DFT results

Calculations on C5H8N6O in P21/c, No. 14 with r2SCAN+rVV10 yield an electrons per atom (filled shells, N 2p) of 4.0 and a band centre from the valence band top (filled shells, N 2p) of -5.22 eV. With r2SCAN meta-GGA, we obtain for ZnAg2La6 in P-3m1, No. 164 a permittivity at 633 nm (ε1) of -11 and a permittivity at 633 nm (ε2) of 21. Calculations on InTlNa2S4 in P2/m, No. 10 with r2SCAN shifted to the HSE06 gap yield a refractive index at long wavelengths of 2.50, an electronic permittivity of 6.26, a refractive index at 589 nm of 2.77, a birefringence at long wavelengths of 0.147, a birefringence at 589 nm of 0.229 and an onset of direct absorption at 1 per μm of 2.20 eV. With r2SCAN meta-GGA, we obtain for Pt3Rh2Ru in P21/m, No. 11 a resistivity times mean free path along worst axis of 8.96 ×10⁻¹⁶ Ω m². With r2SCAN+rVV10, we obtain for Sn2SrSb in P4/mmm, No. 123 an interband ε2 (3 eV) of 7.0 and an interband ε2 (5 eV) of 5.1. With r2SCAN meta-GGA, we obtain for CuSrAtO6 in P312, No. 149 a mean electron mass of 8.50 electron masses. Calculations on Ba2MgZn3 in Cmcm with r2SCAN meta-GGA yield a shear modulus of 12.1 GPa, a Young's modulus of 30.8 GPa, a Poisson ratio of 0.27, a density of 4.67 g/cm³, a hydrostatic bulk modulus of 21.7 GPa and a universal anisotropy index of 0.27. Calculations on Mn3CaO5 in P21/m, No. 11 with r2SCAN+U yield an energy above hull of 33 meV/atom and a density of 4.78 g/cm³. With r2SCAN meta-GGA, we obtain for PuU2Ca3N6 in C2/m, No. 12 a mean Bader charge (Ca) of 1.44 e, a mean Bader charge (U) of 2.20 e, a mean Bader charge (Pu) of 1.80 e and a mean Bader charge (N) of -1.76 e. Calculations on Mg2YAs2 in P-3m1, No. 164 with r2SCAN meta-GGA yield a theoretical band gap of 0.0 eV. Calculations on ThFr2F7 in C2/c, No. 15 with r2SCAN meta-GGA yield an energy above hull of 15 meV/atom, a density of 6.69 g/cm³ and a formation energy with spin-orbit coupling of -3.430 eV/atom. With r2SCAN+rVV10 shifted to the HSE06 gap, we obtain for FrCdCmSe3 in Cmcm, No. 63 a refractive index at long wavelengths of 2.35, an electronic permittivity of 5.54, a refractive index at 589 nm of 2.51, a birefringence at long wavelengths of 0.122, a birefringence at 589 nm of 0.161 and a Abbe number of 10. Calculations on TiLiCsSe3 in Cmcm, No. 63 with r2SCAN+rVV10 yield a mean electron mass of 0.77 electron masses. With r2SCAN+U, we obtain for FeLi2SiO4 in P21/c, No. 14 a volume of 10 Å³ per atom. Measurements on FeLi2SiO4 (Pmn21) find a volume of 10.44 Å³/atom (diffraction). Calculations on Zn4Cu3Y2 in Fmmm, No. 69 with r2SCAN meta-GGA yield a states at the Fermi level per eV per atom of its element (Y 4d) of 0.72, a states at the Fermi level per eV per atom of its element (Cu 3d) of 0.10 and a states at the Fermi level per eV per atom of its element (Zn 3d) of 0.007. Calculations on Co6GaB2 in Immm with r2SCAN meta-GGA yield a resistivity times mean free path along worst axis of 16.4 ×10⁻¹⁶ Ω m² and a spin polarisation of current of 65 %. Calculations on AlNaCs2Sb2 in Ibam, No. 72 with r2SCAN+rVV10 shifted to the HSE06 gap yield a theoretical onset above band gap of 0.21 eV, an onset of direct absorption at 10 per μm of 2.44 eV, a direct absorption at 589 nm of 3.2 per μm and an efficiency of an ideal solar cell 0.5 μm thick by direct absorption of 20.4 %. Calculations on V2O3F in Amm2, No. 38 with r2SCAN+U yield a mean electron mass of 6.10 electron masses. Calculations on C14H17NO2 in P21, No. 4 with r2SCAN+rVV10 yield an electron density of states mass of 9.1 m_e, an effective density of conduction states at 300 K of 6.9e+20 per cm³, a distance to the next conduction band of 0.00 eV, a hole mass of 8.3 m_e, a hole density of states mass of 6.8 m_e and an effective density of valence states at 300 K of 4.5e+20 per cm³. With r2SCAN meta-GGA, we obtain for Cu3BaCs2F12 in C2/m, No. 12 a states at the Fermi level of 0.20 per eV per atom. With r2SCAN+rVV10, we obtain for Na3IBr6 in P21/c, No. 14 an electrons per atom (filled shells, I 5p) of 4.2, an electrons per atom (filled shells, Br 4p) of 5.5 and a band centre from the valence band top (filled shells, Br 4p) of -1.49 eV. With r2SCAN meta-GGA, we obtain for BiIr4S8 in C2/m a bulk modulus of 121 GPa. Calculations on NpMnCd2O6 in R-3, No. 148 with r2SCAN+U yield an electron mass (in the ab plane) of 3.4 m_e and an electron mass (along c) of 2.9 m_e. With r2SCAN + spin-orbit coupling, we obtain for C5H4Br2CuN in P21/c, No. 14 a valence spin splitting of 0.00 meV, a valence spin splitting coefficient α of 0.00 eV Å, a conduction spin splitting of 0.00 meV and a conduction spin splitting coefficient α of 0.00 eV Å.